Simulation summary

compound, space group, case, measured, theory, remark, result
D019 WCo3, P63/mmc, -3% biaxial strain in the (0001) plane, -, hybrid DFT (HSE06), doubtful, strain energy per atom 45.89 meV per atom; mean in-plane stress σ_∥ (positive = tensile) -22.86 GPa
TaAs2, P6422, -, -, hybrid DFT (HSE06), doubtful, density of electronic states g(E) within roughly 0.2 eV on either side of the Fermi level 0.395 states/eV per atom
MgRb2GeTe4, No. 121, -, -, TM, -, formation enthalpy -0.76 eV/atom
Sn6AuNi5, No. 148, -, -, r2SCAN+SOC, -, density of electronic states g(E) within roughly 0.4 eV on either side of the Fermi level 0.456 states/eV per atom
Al6MoNb, No. 123, -, -, DFT (r2SCAN), -, calculated VBM–CBM gap 0.00 eV
AlBN2, P3m1, +2.25% shear strain between [11-20] and [1-100], -, BLYP, -, strain energy per atom 1.347 meV per atom; shearing stress (τ) 2.232 GPa
ordered Mo0.4W0.6C, No. 38, constrained to the Ta2W3C5 lattice, -, AM05, -, density of electronic states g(E) within roughly 0.2 eV on either side of the Fermi level 0.194 states/eV per atom
RhAgCs2Cl6, No. 225, -, -, PBEsol+DMFT, -, highest long-lived on-site d-electron moment in the paramagnetic (PM) phase 0.000 μ_B; highest instantaneous on-site magnetic moment of the d electrons 1.097 μ_B
Y4Sr2BaO9, No. 146, -, -, DFT-LDA, doubtful: it includes the strain energy of another functional's geometry, formation enthalpy -3.55 eV/atom
Ba4SiGeS4Se4, Pm, +0.75% uniaxial strain along [010], -, MACE-MPA-0 (machine-learned potential), -, "strain energy per atom 0.229 meV per atom; σ (uniaxial, tension positive) 0.319 GPa"
SrAuGe3, I4mm, -, -, SevenNet-0 (machine-learned potential), without LO-TO splitting, highest phonon wavenumber at q = 0 (without LO–TO splitting) 187 cm⁻¹
VCdInBr6, No. 149, -, -, hybrid DFT (HSE06), without LO-TO splitting, highest phonon wavenumber at q = 0 (without LO–TO splitting) 203 cm⁻¹
IrMn3Hf2, No. 166, -, -, hybrid DFT (HSE06), not the ground state, magnetic moment 1.39 μ_B/atom
Sr2RuGa, R3m, at 4.5 GPa, -, DFT-LDA, doubtful: it relaxed to a cell whose proportions differ from the given one's by over 8%, average volume per atom 26.1 Å^3/atom
CsLiCd3O4, Cm, -, -, DFT (r2SCAN), -, average volume per atom 16.0 Å^3/atom
InNi2Pd, No. 123, -, -, HSE03, doubtful: it relaxed to a cell whose proportions differ from the given one's by over 8%, density of electronic states g(E) within roughly 0.2 eV on either side of the Fermi level 0.398 states/eV per atom; electron spin polarization in an energy window around E_F -22.50 %; maximum local spin moment 0.867 μ_B
Lu2SiSe, No. 166, -, -, DFT (PBEsol), -, average volume per atom 22.1 Å^3/atom
Mg2YAg3, P4/mmm, -, -, r2SCAN+SOC, -, formation enthalpy -0.24 eV/atom
ZrTiN2O, C2/m, -, -, DFT-LDA, doubtful, average electron effective mass 0.89 m_0
NaHS, No. 87, (001)-plane biaxial strain: -2.4%, -, DFT (PBEsol), -, strain energy per atom 3.548 meV per atom; mean in-plane stress σ_∥ (positive = tensile) -1.528 GPa
TlKRb2I4, No. 10, -, -, r2SCAN+SOC, -, formation enthalpy -1.57 eV/atom
WVNb, No. 164, +1.8% [0001]/[1-100] shear strain, -, SevenNet-0 (machine-learned potential), -, strain energy per atom 0.701 meV per atom; shearing stress (τ) 0.781 GPa
Mo3TiSi2C6, No. 156, +0.75% strain applied along the [0001] axis, -, DFT (r2SCAN), -, average volume per atom 12.0 Å^3/atom
GaHf2P, No. 194, -, -, hybrid DFT (HSE06), -, formation enthalpy -0.92 eV/atom
Cu6MoNb, No. 123, constrained to the NbMoAl6 lattice, -, PBEsol+DMFT, -, calculated VBM–CBM gap 0.00 eV
Sn2ZnHgP4, No. 82, -, -, DFT (PBEsol), -, calculated VBM–CBM gap 0.23 eV
Ti3ZrSb2P2, No. 156, -, -, optB86b-vdW, -, calculated VBM–CBM gap 0.00 eV
SrCsCl3, No. 127, -, -, DFT (PBEsol), without LO-TO splitting, highest phonon wavenumber at q = 0 (without LO–TO splitting) 237 cm⁻¹
B6P2AsSb3, P3m1, -, -, optPBE-vdW, -, lowest q = 0 optical phonon frequency ν_opt (minus sign if imaginary) 62.29 cm⁻¹
Ca2PdZn2, C2/m, -, -, hybrid DFT (HSE06), -, calculated VBM–CBM gap 0.00 eV
CsCl-type CsI, Pm-3m, -, volume 47.62 Å³/atom (diffraction), DFT (PBEsol), -, average volume per atom 45.7 Å^3/atom
SnZnSe, No. 156, -, -, DFT-LDA, -, "single-crystal elastic constant C13 49.45 GPa; single-crystal elastic constant C33 102.1 GPa; single-crystal elastic constant C44 35.38 GPa; ν (Hill average) 0.296; longitudinal acoustic velocity (polycrystalline average) 3.869 km s⁻¹; speed of sound (shear waves, polycrystal) 2.080 km s⁻¹"